InGa₃O₆ (space group Cm), biaxially strained by -1% in the (010) plane / GFN1-xTB (tight binding) / elastic strain energy: 1.714 meV per atom / mean in-plane normal stress in the tension-positive convention: -2.351 GPa
Sc₂CuSiN₄ (space group P6̄m2) / SCAN / average DOS within approximately ±0.2 eV of the Fermi level: 0.475 states/eV per atom
WCrO₆, ultrathin sheet / SevenNet-0 (machine-learned potential) / minimum optical phonon frequency ω_min at the Γ point (imaginary modes negative): -98.05 cm⁻¹
PbTiO₃ (space group Amm2) / PBEsol / atomic volume: 12 Å³ per atom; vs experimental value: PbTiO3 (P4mm): volume 12.68 Å³/atom (298 K, diffraction)